Simulation summary

r2SCAN run on CuAl2-type Zr₂Fe finished: average volume per atom = 19.0 Å³ per atom; vs experimental value: volume 19.01 Å³/atom (diffraction)
r2SCAN run on Be₃V₂O₈ (P-4) finished: computed band gap = 3.55 eV
r2SCAN+rVV10, from the Fermi surface run on BiScSe2 (R-3m) finished: direction-averaged plasma frequency = 4.09 eV
r2SCAN+rVV10 run on HfSnO₃ (R-3) finished: average volume per atom = 17.0 Å³ per atom
r2SCAN run on Hf2(CN2)N2 (P-3m1) finished: splitting between the lowest and next conduction bands at the conduction band minimum = 1.35 eV, minimum splitting between the top two valence bands near the VBM = 0.63 eV, smallest principal effective mass of holes = 0.66 m_e, hole effective mass in the heaviest direction = 3.18 m_e, magnitude of the exchange splitting of the valence band edge = 0.00 eV, separation ΔE between the top valence band and the next lower band at the hole band edge = 0.81 eV
the Boltzmann equation for a metal (r2SCAN, scaled by Ziman's formula, with PBEsol's spin-orbit correction) run on ScTaC₂ (R-3m), spin-orbit: if heavy finished: Ziman resistivity ρe-ph at T = 77 K (r²SCAN plus SOC correction, if any) = 2.05 μΩ cm
AMSET without the carriers' screening of phonons (r2SCAN's bands fitted to HSE06's, with spin-orbit coupling) run on GeAsTe₃ (R-3), temperature: 600, bands: hse06, carriers: holes, doping: 19 finished: p-type carrier mobility at 600 K computed with AMSET = 14 cm2/V·s, hole mobility μh at 600 K along the second-highest-mobility axis (AMSET) = 13 cm2/V·s, POP share of the total hole scattering rate at 600 K (pure crystal) = 96 %, hole POP scattering rate at 600 K (undoped crystal) = 139.8 per ps, AMSET-calculated mobility at 600 K for a hole concentration of 10¹⁹ cm⁻³ = 13 cm2/V·s, hole conductivity σp from AMSET (10¹⁹ holes/cm³, 600 K) = 21 S/cm
phonons at Γ and the response to a field (r2SCAN+rVV10) run on KNaAl₂Sb₈ (P2₁/m) finished: static relative permittivity supplied to AMSET = 15.3, effective PO phonon energy ħω_PO = 14 meV
r2SCAN run on Mo₂Ru (I4/mmm) finished: formation energy = 0.22 eV atom⁻¹
r2SCAN+rVV10 run on W₄Mo₃Te₆S₈ (R3) finished: elastic shear modulus = 29 GPa, Young's modulus E = 71 GPa
an optimally tuned hybrid (PBE-based) run on HgAsP (R3m) finished: tuned SR EXX fraction = 37.2 %, quadratic spread of the Wannier function used to tune the functional = 4.89 Å²
HSE06 run on Ca₆Sn₂NF (Fm-3m) finished: computed minimum direct band gap = 0.61 eV
HSE06 run on Cs2KSc(BO3)2 (P21), temperature: 300 finished: highest principal lattice thermal conductivity at room temperature from the Peierls–Boltzmann equation with the HSE06 hybrid functional = 0.70 W/m·K, isotopically pure mean κL at room temperature (HSE06, BTE) = 0.62 W/m·K, Γ_4ph/Γ_total of heat-carrying modes (300 K, BTE, HSE06) = 26.9 %, cutoff MFP giving half of the total lattice thermal conductivity at room temperature by the BTE with the HSE06 hybrid functional = 11.9 nm, a-axis lattice thermal conductivity at room temperature (BTE, HSE06) = 0.61 W/m·K, b-axis lattice thermal conductivity at room temperature (HSE06, phonon BTE) = 0.70 W/m·K
r2SCAN run on Na₇CN₂ (R-3m) finished: magnetization M = 0.00 Bohr magnetons per atom
r2SCAN+rVV10 run on BeTa₄Se₄S₄ (F-43m) finished: average volume per atom = 19.1 Å³ per atom
r2SCAN+rVV10 run on Cd₄SiAs₄ (P2₁), without spin polarization finished: average volume per atom = 24.4 Å³ per atom